r²SCAN+U run on VAuF6 in P2/m, No. 10 finished: largest atom-resolved magnetic moment = 0.80 μ_B, magnetization = 0.00 T, energy by which FM order is favored over the best competing order = -56 meV per magnetic atom
r²SCAN+U run on Mn2O(AsO4) in C2/c (remark: the magnetic order is undecided) finished: largest atom-resolved magnetic moment = 4.20 μ_B, magnetization = 0.00 T, energy by which FM order is favored over the best competing order = -16.7 meV per magnetic atom
r²SCAN+U run on FeTiO3 in P1 (remark: the magnetic order is undecided) finished: largest atom-resolved magnetic moment = 3.38 μ_B, magnetization = 0.44 T, energy by which FM order is favored over the best competing order = -22.3 meV per magnetic atom [lab value: FeTiO3 (ilmenite, R-3): ordered moment 4 μB (for Fe)]
r2SCAN meta-GGA run on Mn2AsF in P4/mmm finished: largest atom-resolved magnetic moment = 3.97 μ_B, magnetization = 0.00 T, magnitude of the spin polarization at the Fermi level = 0.0 %, energy by which FM order is favored over the best competing order = -150 meV per magnetic atom
PBE+U run on orthorhombic lanthanum ferrite in Pnma, No. 62 finished: largest atom-resolved magnetic moment = 3.83 μ_B, magnetization = 0.00 T, energy by which FM order is favored over the best competing order = -265 meV per magnetic atom [lab value: ordered moment 4.6 μB (orthorhombic perovskite, for Fe), saturation magnetisation 0.008294 T (weak ferromagnetism of canted antiferromagnet)]
r2SCAN meta-GGA run on Rb2ZnCo2Se4 in P42/nnm finished: largest atom-resolved magnetic moment = 2.30 μ_B, magnetization = 0.00 T, energy by which FM order is favored over the best competing order = -101 meV per magnetic atom
HSE06+D3 run on Ti2Br in R-3m, No. 166 finished: largest atom-resolved magnetic moment = 1.25 μ_B, magnetization = 0.23 T, energy by which FM order is favored over the best competing order = 1 meV per magnetic atom
r²SCAN+U+rVV10 run on Cr2TlCsCl6 in Cc, No. 9 finished: largest atom-resolved magnetic moment = 3.44 μ_B, energy by which FM order is favored over the best competing order = -17.7 meV per magnetic atom